Computed values

formula  symmetry  system  functional  remark  calculated band gap [eV]  observed
SnO  -  sheet, +2% uniaxial strain in its plane, at right angles to a shortest lattice vector  rSCAN  doubtful: it relaxed to a cell whose proportions differ from the given one's by over 8%  2.92  -
Pb2SSe  P4/mmm  +2.4% biaxial strain in the (110) plane  DFT-HSE06  -  0.64  unstrained PbS0.5Se0.5 (alloy, Fm-3m): band gap 0.33 eV (300 K)
Na3Fe3NiO8  R-3m  +0.8% biaxial strain in the (0001) plane  DFT-PBEsol  doubtful  0.00  -
trigonal Al$_{3}$PAsSb  P3m1, trigonal  under 4 GPa  HSE06@PBE  -  0.97  -
monoclinic TaTi$_{3}$Si$_{3}$Ge  Pm, monoclinic  strained +3.6% in shear between [100] and [010]  AM05  -  0.00  -
NaCl-type stannous selenide  -  -  PBE+SOC  -  0.19  SnSe (orthorhombic (GeS-type, Pnma)): band gap 0.99 eV (single crystal, 20 K, x-polarised optical absorption)
monoclinic Y$_{4}$AlGaN$_{6}$  Cm, monoclinic  -  LAK  -  2.43  -
orthorhombic tungsten diphosphide  Cmc2$_{1}$, orthorhombic  under uniaxial strain of +1.2% in the [100] direction  PW91  -  0.00  unstrained WP2 (Cmc21): band gap 0 eV (a metal, no gap)
trigonal RhCo$_{2}$Ni  P3m1, trigonal  -  DFT-PBEsol  -  0.00  -
cubic AlB$_{3}$As$_{4}$  P-43m, cubic  constrained to the AlB$_{3}$P$_{4}$ lattice  DFT (LDA)  -  0.66  -
thortveitite-type YPS  -  strained +2.25% in shear between [010] and [100]  DFT-PBEsol  -  4.74  -
VTaGe2Si2  C2  -  DFT-PBE  -  0.00  -
Cd2SeSO8  Amm2  -0.8% biaxial strain in the (001) plane  GLLB-SC  -  4.37  -
monoclinic InSc$_{3}$AlN$_{5}$  Cm, monoclinic  -  DFT-PBEsol  -  1.09  -
K3SbS4  Cmc21  -  HSE06@PBE  -  3.22  -
HgPb2Sn  Cm  at 1.5 GPa  DFT-r2SCAN  -  0.00  -